Computed values

half-Heusler PdYSb was studied in the relaxation of a second structure type (r²SCAN), where its DFT energy gap difference (ZrBeSi-type minus starting phase) equals -0.29 eV and its volume change on transformation to the ZrBeSi-type structure equals -3.5 %.
GeTc2O6 (P-31m) was studied in DFT (r2SCAN), where its atomic volume equals 9.9 Å^3/atom.
Within r²SCAN+rVV10, ReNBr (Pmmn, #59) is found to have a crystal density of 8.92 g/cm^3, an energy relative to competing phases of 253 meV per atom, a cohesive energy of the solid of 4.76 eV per atom and a total DOS at the Fermi energy of 0.47 per eV per atom.
Within r²SCAN+U, IrTiF5 (C2/c, #15) is found to have an atomic volume of 13.8 Å^3/atom.
Within r²SCAN+U, NiPd2O5 (Cmcm) is found to have a computed band-gap energy of 0.00 eV.
Within hybrid DFT (HSE06), Li4Mn3CrP4O16 (Pm, #6) (remark: the magnetic order is undecided) is found to have a maximum magnetic moment on an individual atom of 4.25 Bohr magnetons, a magnetization of 0.04 T and a magnetic energy difference ΔE = E_other − EFM (lowest-energy other order) of -12 meV per magnetic atom.
Within DFT (r2SCAN), Mn3TiZrSi(0001) surface (P63mc, #186) is found to have a surface energy per unit area of 2.30 J m-2.
SnZnSb2 (I-42d, #122) was studied in r²SCAN+rVV10, where its compression modulus equals 50 GPa. Experimentally, it has a bulk modulus of 52.6 GPa (polycrystal, from pulse-echo speeds of sound extrapolated to zero porosity).
Within DFT (r2SCAN), TaHf2MgN5 (Cm, #8) (non-spin-polarized) is found to have a crystal density of 9.13 g/cm^3 and a cohesive energy of the solid of 6.72 eV per atom.
Within DFT (r2SCAN), W3SiN5 (P-3, #147) is found to have an atomic volume of 10.8 Å^3/atom.
Ni3Al4 (Cmmm) was studied in DFT (r2SCAN), where its atomic volume equals 12.9 Å^3/atom.
MoFeCsO5 (P21, #4) was studied in DFT (r2SCAN), where its crystal density equals 3.47 g/cm^3 and its cohesive energy of the solid equals 5.18 eV per atom.
Mn2SiTe4 (Pccm, #49) was studied in r²SCAN+rVV10, where its computed band-gap energy equals 0.89 eV.
Th2AsS (R-3m, #166) was studied in DFT (r2SCAN), where its heat of formation equals -1.82 eV per atom.
Within DFT (r2SCAN), MnNbSi (P-62m, #189) is found to have a compression modulus of 158 GPa.
Within DFT (r2SCAN), GaMn3Zr2 (R-3m, #166) is found to have a compression modulus of 92 GPa.
NaLi3Sr2S4 (P3m1) was studied in AFQMC on cohesion (against r²SCAN+rVV10), where its auxiliary-field quantum Monte Carlo correction to the cohesive energy equals -0.10 eV per atom.
Within DFT (r2SCAN), Mg4Na (I-4, #82) is found to have a crystal density of 1.56 g/cm^3, an energy relative to competing phases of 90 meV per atom, a cohesive energy of the solid of 1.49 eV per atom and a total DOS at the Fermi energy of 0.43 per eV per atom.
Within DFT (r2SCAN), Hf2GeO2 (P-1) is found to have a heat of formation of -2.48 eV per atom.
Within DFT (r2SCAN), BeZn4O5 (Cmc21, #36) is found to have a heat of formation of -1.88 eV per atom.
Within hybrid DFT (HSE06), Hg9(AsO4)4 (R3c) is found to have a computed Eg (direct) of 3.06 eV.
Within r²SCAN+U, V2CuO6 (C2, #5) is found to have an atomic volume of 15.5 Å^3/atom.
VTaSrO6 (P21/c, #14) was studied in DFT (r2SCAN), where its computed Eg (direct) equals 2.70 eV.
Within derived from diffusion Monte Carlo on cohesion (with LDA's fixed nodes) and from the RPA on formation and cohesion (on r²SCAN's orbitals), BeO (P42/mnm) is found to have a RPA underestimate of E_coh of 0.20 eV per atom.
Co2O5P (I41/amd, #141) was studied in r²SCAN+U, where its atomic volume equals 10.8 Å^3/atom.
Within DFT (r2SCAN), B31 MnP is found to have a maximum magnetic moment on an individual atom of 2.25 Bohr magnetons, a magnetization of 0.00 T, a Fermi-level spin polarization magnitude of 0.00 % and a magnetic energy difference ΔE = E_other − EFM (lowest-energy other order) of -26 meV per magnetic atom. As measured, it has an ordered moment of 1.29 μB (for Mn) and a saturation moment per atom of 0.65 μB (MnP type, saturation magnetisation).
Ga2SrGeSiO8 (P-1, #2) was studied in G0W0 from r²SCAN, where its minimum direct band gap Eg (G0W0 on r2SCAN) equals 6.70 eV and its difference between the direct and fundamental band gaps (G0W0 from r2SCAN) equals 0.03 eV.
Within r²SCAN+rVV10, MgAl10O46N12 (C2/m, #12) (non-spin-polarized) is found to have a heat of formation of -1.36 eV per atom.
Nb2MgN4 (P-3m1, #164) was studied in DFT (r2SCAN), where its crystal density equals 5.06 g/cm^3, its energy relative to competing phases equals 149 meV per atom and its cohesive energy of the solid equals 5.86 eV per atom.
SnMn2SiO6 (Pm, #6) was studied in r²SCAN+U+rVV10, where its computed Eg (direct) equals 0.93 eV.
Mo2Se5 (R-3m) was studied in r²SCAN+rVV10, where its magnetic moment per atom equals 0.00 μB per atom.
Within DFT (r2SCAN), WAlBaNaO6 (P63mc, #186) is found to have a magnetic moment per atom of 0.00 μB per atom.